Formula, Symmetry, Method, Result, measured
Cr1 La1 Mo1 O6, C2/c, r²SCAN+U, net magnetization 0.00 μB/atom, -
Co2 Ni2 O5 Zn1, I4/mmm, r²SCAN+U, net magnetization 0.00 μB/atom, -
Rh3Sn, Pm-3m, DFT-r2SCAN, formation energy from the elements -0.24 eV per atom, -
O6 Se2 Th1, C2/c, DFT-r2SCAN, net magnetization 0.00 μB/atom, -
C1 Si1, R-3m, DFT-PBE, density 3.12 g/cc; E_coh 6.33 eV per atom, "C1 Si1 (4H, P63mc): density 3.21 g/cm³; C1 Si1 (phase not stated): cohesive energy 1230 kJ/mol, or 6.374 eV per atom (enthalpy of atomization)"
ordered Na0.8Li0.2I0.2Br0.8, Cmc2_1, DFT-PBE, shear modulus G 7.3 GPa; Young's modulus 19 GPa, -
layered Cs3Sb2I9, -, r²SCAN+rVV10, average volume per atom 45.1 Å³/atom, volume 46.04 Å³/atom (diffraction)
As1 N1 U1, P4/nmm, DFT-PBEsol, maximum local magnetic moment 1.17 μB; magnetisation μ0M 0.36 T; absolute value of the spin polarization at EF 86 %; min(E_non-FM) − EFM 11 meV per magnetic atom, -
O4 Th1 Ti1, I4_1/amd, DFT-r2SCAN, average volume per atom 14.9 Å³/atom, -
Ag2 O9 Ra5, I4/mmm, DFT-r2SCAN, formation energy from the elements -1.76 eV per atom, -
Na1 O1 Rb1, P4/nmm, DFT-HSE06, calculated minimum direct band gap 3.94 eV, -
Ba1 O6 Os2, P-31m, DFT-HSE06, net magnetization 0.00 μB/atom, -
Bi1 Rh1 Zr1, F-43m, DFT-HSE06, calculated minimum direct band gap 1.73 eV, -
tapiolite FeTa2O6, -, r²SCAN+U, net magnetization 0.00 μB/atom, -
LiMgFeF6, P-421m, r²SCAN+U, average volume per atom 10.9 Å³/atom, -
Ag1 O4 Sr2 Tl1, Cmmm, DFT-r2SCAN, O p contribution to the DOS at the Fermi level 64 %, -
Y2MnCo2Ni, C2/m, DFT-r2SCAN, average volume per atom 16.1 Å³/atom, -
Ba2PdSi2O7, P-421m, DFT-r2SCAN, net magnetization 0.17 μB/atom, -
Co6 Ge6 Yb1, P6/mmm, "the Hubbard-I limit (on PBEsol, with multiplets scaled to measurement)", valency of the f-element ion within the Hubbard-I approximation 3; valence-band-to-f charge-transfer energy in the Hubbard-I approximation 0.5 eV, -
ordered CdTe0.6Se0.4, R3m, rev-vdW-DF2, density 5.61 g/cc; energy above the convex hull of competing phases 15 meV per atom, -
Ac1 I2 N1 Sr1, C2/m, DFT-HSE06, calculated electronic band gap 2.89 eV, -
C9 Mo2 Ta2 Zr6, R-3m, DFT-r2SCAN, average volume per atom 12.5 Å³/atom, -
Ba2 Nb1 O6 Y1, Fm-3m, DFT-HSE06, average volume per atom 15.0 Å³/atom, volume 14.99 Å³/atom (diffraction)
Al1 Br2 Li1 Se1, C222, G0W0 from r²SCAN, "calculated Eg,dir − Eg (G0W0, no excitonic effects) 0.07 eV", -
Ge1 Hg1 Te4 Tl2, I-42m, r²SCAN+rVV10, net magnetization 0.00 μB/atom, -
Cr1 La2 O4, I4/mmm, r²SCAN+U, calculated electronic band gap 2.29 eV, -
YIn2, P63/mmc, DFT-r2SCAN, formation energy from the elements -0.54 eV per atom, -
Ba2Zr5O9, P4/mmm, DFT-HSE06, calculated electronic band gap 0.00 eV, -
rock salt CrN, -, DFT-r2SCAN, formation energy from the elements -0.83 eV per atom, formation enthalpy -121 kJ/mol (298 K)
NaTiVO4, P21, r²SCAN+U, density 4.27 g/cc; energy above the convex hull of competing phases 28 meV per atom, -
Ga1 Ge5 Mn6 Y1, P-6m2, DFT-r2SCAN, formation energy from the elements -0.29 eV per atom, -
O6 S1 Sc2, P-4, PBE0, average volume per atom 11.5 Å³/atom, -